First-principles data

Task: estimate the PBEsol result for SrO2 (space group Pa-3).
Answer: lowest q = 0 optical phonon frequency ν_opt (minus sign if imaginary) 75.65 cm-1, orientationally averaged electronic relative permittivity ε_r,∞ 3.254, n_∞ (orientational average) 1.804 and optical anisotropy Δn (n_e − n_o) 0.000

Q: What does r²SCAN give for ScWN3 (space group Ama2)?
A: The theoretical direct gap E_g,dir is 2.069 eV.

Q: What does r²SCAN give for K2Te5 (space group C2/m)?
A: The average K-site bond length (10 nearest neighbors) is 3.820 Å.

Task: estimate the optB88-vdW result for SrLiBi (space group P6_3/mmc).
Answer: theoretical direct gap E_g,dir 0.712 eV

Task: estimate the PET-MAD-S 1.6 (machine-learned potential) result for rock-salt ZnO (space group Fm-3m) (+0.75% uniaxial strain along [001]).
Answer: total energy per atom referenced to zero strain 0.265 meV/atom and uniaxial tensile stress (negative in compression) 1.101 GPa

Task: estimate the PBEsol result for TaV4W (space group F-43m).
Answer: bulk modulus B 234 GPa

Q: What does r²SCAN give for Cd3PBrI2 (space group Pm) (remark: without LO-TO splitting)?
A: The highest-frequency Γ mode without LO–TO splitting is 344 cm-1.

Task: estimate the PBEsol result for Sr2AgAuPSb (space group Cm).
Answer: G_VRH 32.37 GPa, Young's modulus (Voigt–Reuss–Hill average) 81.84 GPa, highest Γ-point phonon frequency of the simulation cell 238.6 cm-1, mixing enthalpy with respect to P-6m2 Sr2Ag2PSb and P-6m2 Sr2Au2PSb 2.181 meV/atom, polycrystalline Poisson's ratio ν (Hill average) 0.264 and longitudinal wave velocity of the polycrystalline aggregate 3.801 km s⁻¹

Q: What does HSE06+BSE give for Pb2ZrTiO6 (space group Cm) (-3% (010) biaxial strain)?
A: The refractive index n at 589 nm with electron-hole interaction is 2.646.
As measured, PbZr0.5Ti0.5O3 (alloy, P4mm) has a refractive index of 2.54 (film, ellipsometry at 633 nm).

Task: estimate the HSE06 result for SrMgAsO4F (space group C2/c) (with the lattice vectors of CaMgAsO4F).
Answer: theoretical band gap 6.6 eV

Task: estimate the HSE06 result for Lu2Se3 (space group R-3c).
Answer: theoretical band gap 2.9 eV

Q: What does r²SCAN give for LiSnAs (space group P63mc)?
A: The atomic volume is 23 Å³ per atom.